When PtCu2 in P-3m1 is calculated with PET-OMat-S (machine-learned potential) (remark: without LO-TO splitting), the highest zone-center phonon is 245 cm-1.
We ran DFT (r2SCAN) on NiIn2 in P-3m1 (remark: without LO-TO splitting) and found that its highest zone-center phonon is 205 cm-1.
When ScGa2Al3N6 in P3m1 is calculated with MACE-MPA-0 (machine-learned potential) (remark: without LO-TO splitting), the highest zone-center phonon is 778 cm-1.
We ran DFT-PBEsol on SiC in P3m1 (-1.2% biaxial strain in the (10-10) plane) (remark: without LO-TO splitting) and found that its highest zone-center phonon is 949 cm-1. Experimentally, unstrained SiC (3-layer polytype, F-43m) has a highest zone-centre phonon of 795 cm⁻¹ (Raman).
When a nanosheet of ordered InTe0.5Se0.5 (+1% biaxial strain in its plane) is calculated with PET-OMat-S (machine-learned potential) (remark: without LO-TO splitting), the highest zone-center phonon is 198 cm-1.
When YScInN3 in P3m1 (+1.2% shear strain between [11-20] and [0001]) is calculated with PET-OMat-S (machine-learned potential) (remark: without LO-TO splitting), the highest zone-center phonon is 575 cm-1.
When MoB4 in Immm is calculated with DFT-PBEsol (remark: without LO-TO splitting), the highest zone-center phonon is 881 cm-1.
When 2H-CuInO2 (-2.4% biaxial strain in the (0001) plane) is calculated with MACE-MPA-0 (machine-learned potential) (remark: without LO-TO splitting), the highest zone-center phonon is 645 cm-1. Measurements on unstrained CuInO2 (3-layer polytype, R-3m) find a highest zone-centre phonon of 678 cm⁻¹ (powder, Raman).
When cubic ZrO2 is calculated with DFT-PBE (remark: without LO-TO splitting), the highest zone-center phonon is 548 cm-1. In experiments on ZrO2 (monoclinic, P21/c), the highest zone-centre phonon is 757 cm⁻¹ (highest Raman-active mode, Raman spectroscopy).
When CuPt-ordered In0.5Ga0.5Sb in R3m is calculated with DFT (LDA) (remark: without LO-TO splitting), the highest zone-center phonon is 211 cm-1.
We ran PW91 on ordered Cd0.5Zn0.5Se in R3m (+3% biaxial strain in the (0001) plane) (remark: without LO-TO splitting) and found that its highest zone-center phonon is 204 cm-1.
When PbGe3 in C2/m is calculated with PET-OMat-S (machine-learned potential) (remark: without LO-TO splitting), the highest zone-center phonon is 251 cm-1.
When W2IrPt in Pmm2 is calculated with MACE-MPA-0 (machine-learned potential) (remark: without LO-TO splitting), the highest zone-center phonon is 152 cm-1.
When SnSi5Ge6 in C2 is calculated with DFT-PBEsol (remark: without LO-TO splitting), the highest zone-center phonon is 401 cm-1.
We ran PET-OMAD-S+D3(BJ) (machine-learned potential) on a nanosheet of BiSbTe3 (+3% biaxial strain in its plane) (remark: without LO-TO splitting) and found that its highest zone-center phonon is 168 cm-1.
We ran GFN1-xTB (tight binding) on In3PAs2 in I-4m2 (remark: without LO-TO splitting) and found that its highest zone-center phonon is 331 cm-1.
We ran PET-OMAD-S (machine-learned potential) on BaPdZnAs2 in C2/m (remark: without LO-TO splitting) and found that its highest zone-center phonon is 194 cm-1.
We ran PET-OMAD-S (machine-learned potential) on hexagonal diamond (C) (remark: without LO-TO splitting) and found that its highest zone-center phonon is 1281 cm-1. Experiment gives C (diamond, Fd-3m) a highest zone-centre phonon of 1332 cm⁻¹ (single crystal, Raman).
When Zn2NCl in P3m1 (+3% biaxial strain in the (0001) plane) is calculated with PBE+D3(BJ) (remark: without LO-TO splitting), the highest zone-center phonon is 589 cm-1.
We ran DFT-PBEsol on InGaAs2 in P3m1 (+0.75% biaxial strain in the (11-20) plane) (remark: without LO-TO splitting) and found that its highest zone-center phonon is 239 cm-1.
We ran PET-OMAD-S (machine-learned potential) on ordered W0.375Mo0.625 in C2/m (remark: without LO-TO splitting) and found that its highest zone-center phonon is 247 cm-1.
We ran Stillinger-Weber (force field) on ordered Cd0.5Hg0.5S0.75Se0.25 in Pmm2 (remark: without LO-TO splitting) and found that its highest zone-center phonon is 372 cm-1.
We ran MACE-MPA-0 (machine-learned potential) on Ga2GeSiO7 in Cm (remark: without LO-TO splitting) and found that its highest zone-center phonon is 1001 cm-1.
We ran DFT-PBEsol on Si3As4 in P31c (remark: without LO-TO splitting) and found that its highest zone-center phonon is 418 cm-1.
We ran DFT-PBE on Ta2O5 in Cmmm (+1% uniaxial strain along [010]) (remark: without LO-TO splitting) and found that its highest zone-center phonon is 817 cm-1.
When Sn3SeTe2 in P-3m1 (+1.2% biaxial strain in the (0001) plane) is calculated with DFT-PBE (remark: without LO-TO splitting), the highest zone-center phonon is 139 cm-1.
We ran Stillinger-Weber (force field) on wurtzite CdS in P63mc (+1% biaxial strain in the (10-10) plane) (remark: without LO-TO splitting) and found that its highest zone-center phonon is 379 cm-1. In the lab, CdS (F-43m) shows a highest zone-centre phonon of 246 cm⁻¹ (film, 4.1 nm, 100 K, in situ resonant Raman).
When Ga5AlP6 in C222 (+2.4% biaxial strain in the (001) plane, other dimensions held) is calculated with DFT (r2SCAN) (remark: without LO-TO splitting), the highest zone-center phonon is 422 cm-1.
When ScLuTa2O8 in P2 is calculated with MACE-MPA-0 (machine-learned potential) (remark: without LO-TO splitting), the highest zone-center phonon is 796 cm-1.
We ran DFT (r2SCAN) on ordered In0.5Al0.5P0.5Sb0.5 in R3m (+1% biaxial strain in the (0001) plane) (remark: without LO-TO splitting) and found that its highest zone-center phonon is 413 cm-1.
When MnCoNiGe in F-43m is calculated with PET-OMat-S (machine-learned potential) (remark: without LO-TO splitting), the highest zone-center phonon is 249 cm-1.
When Al4AsSb3 in P-43m is calculated with DFT-PBEsol (remark: without LO-TO splitting), the highest zone-center phonon is 348 cm-1.